Simulation summary

DFT (PBEsol) run on NbTaP2 [Imm2] finished: cell volume per atom = 16 Å³ per atom
MACE-MPA-0 (machine-learned potential) run on BaNi2Bi2O8 [R-3] (remark: doubtful: it relaxed to a cell whose proportions differ from the given one's by over 8%) finished: cell volume per atom = 16 Å³ per atom
DFT (PBEsol) run on CuPtCo [P3m1] finished: cell volume per atom = 13 Å³ per atom
DFT (PBEsol) run on AgSbSe2 [P4/mmm] finished: cell volume per atom = 23 Å³ per atom
DFT (r2SCAN) run on Ga7AlAs4Sb4 [Pm] finished: cell volume per atom = 26 Å³ per atom
revPBE run on Pt3Cu2Ca [Cmmm] finished: cell volume per atom = 18 Å³ per atom
DFT (PBE) run on Sn4S3O5 [P1] finished: cell volume per atom = 16 Å³ per atom
DFT (PBEsol) run on In2NAs [P3m1] finished: cell volume per atom = 21 Å³ per atom
rev-vdW-DF2 run on spinel MgY2S4 finished: cell volume per atom = 24 Å³ per atom
SevenNet-0 (machine-learned potential) run on BaZnF4 [Cmc21] finished: cell volume per atom = 16 Å³ per atom [observed: volume = 14.81 Å³/atom (100 K, diffraction)]
DFT (PBE) run on TiHfSr2O6 [I4/m] finished: cell volume per atom = 13 Å³ per atom
DFT (PBE) run on alpha-Sn finished: cell volume per atom = 37 Å³ per atom [observed: volume = 34.19 Å³/atom (diffraction)]
MACE-MPA-0+D3(BJ) (machine-learned potential) run on Sc2GeSiO7 [Cm] finished: cell volume per atom = 12 Å³ per atom
PET-OMAD-S (machine-learned potential) run on Li4CuAg3S4 [I-42m] finished: cell volume per atom = 16 Å³ per atom
RPBE run on Pd3NiGe2Si2 [Pm] finished: cell volume per atom = 16 Å³ per atom
DFT (r2SCAN) run on K3B2Ta3O12 [P-62m] finished: cell volume per atom = 13 Å³ per atom [observed: volume = 13.02 Å³/atom (diffraction)]